- Sr2TiRuO6 (P4/mbm): DFT-PBEsol (remark: doubtful: it includes the strain energy of another functional's geometry) enthalpy of formation -2.57 eV per atom
- Ge8Si7C (Cm): PBE+D3 (remark: doubtful: it includes the strain energy of another functional's geometry) enthalpy of formation 0.15 eV per atom
- Sr4RhTaO8 (C2/m): DFT-PBE (remark: doubtful: it includes the strain energy of another functional's geometry) enthalpy of formation -2.55 eV per atom
- Pb3SeTe2 (P-3m1): DFT-PBE enthalpy of formation -0.46 eV per atom
- LiNiGa2 (Fm-3m): DFT-PBEsol enthalpy of formation -0.42 eV per atom
- YGa2 (P6/mmm): DFT-PBEsol enthalpy of formation -0.70 eV per atom [experiment: formation enthalpy = -204 kJ/mol, or -0.706 eV per atom (give or take 0.024, by direct synthesis calorimetry)]
- LiCuV2O4 (Imma): PBE+U enthalpy of formation -1.99 eV per atom
- Ba2InSbO6 (P4/mmm): r2SCAN+rVV10 enthalpy of formation -2.43 eV per atom
- In2GaAlO6 (Cm): DFT (LDA) (remark: doubtful: it includes the strain energy of another functional's geometry) enthalpy of formation -2.16 eV per atom
- GeBiSbSe4 (I-4m2): DFT (LDA) enthalpy of formation -0.18 eV per atom
- TiGa3N4 (Pm-3m): SevenNet-0 (machine-learned potential) enthalpy of formation -0.42 eV per atom
- Li6CoPb2 (P-62m): PET-OMat-S (machine-learned potential) enthalpy of formation -0.01 eV per atom
- AgBaF3 (Pm-3m): DFT-r2SCAN enthalpy of formation -2.59 eV per atom
- KScSn2O6 (P4/mmm): MACE-MPA-0+D3(BJ) (machine-learned potential) enthalpy of formation -2.08 eV per atom
- Ni3Si5Sb (P3m1): DFT (LDA) (remark: doubtful: it includes the strain energy of another functional's geometry) enthalpy of formation -0.35 eV per atom
- HfZr3Se8 (Pmm2): DFT-PBE enthalpy of formation -1.07 eV per atom
- ScTaBO (P-6m2): DFT-PBE (remark: doubtful: it includes the strain energy of another functional's geometry) enthalpy of formation -1.22 eV per atom
- MoReS2Se2 (P3m1): DFT-r2SCAN (remark: doubtful: it includes the strain energy of another functional's geometry) enthalpy of formation -0.55 eV per atom
- TaMoGeSi3 (Amm2): DFT-PBE enthalpy of formation -0.36 eV per atom
- Cd3HgZn2S6 (Cm): DFT-PBE enthalpy of formation -0.58 eV per atom
- Ge4C (I-4m2): revTPSS enthalpy of formation 0.40 eV per atom
- CaMg2Bi2 (P-3m1): DFT (LDA) enthalpy of formation -0.62 eV per atom
- cubic PbTiO3 (Pm-3m), starting from the Pm-3m structure: DFT-PBE enthalpy of formation -2.25 eV per atom [experiment: PbTiO3 (tetragonal, P4mm): formation enthalpy = -2.3738 eV/atom (298 K)]
- ZrWMnOs (I-4m2): DFT-PBE enthalpy of formation -0.07 eV per atom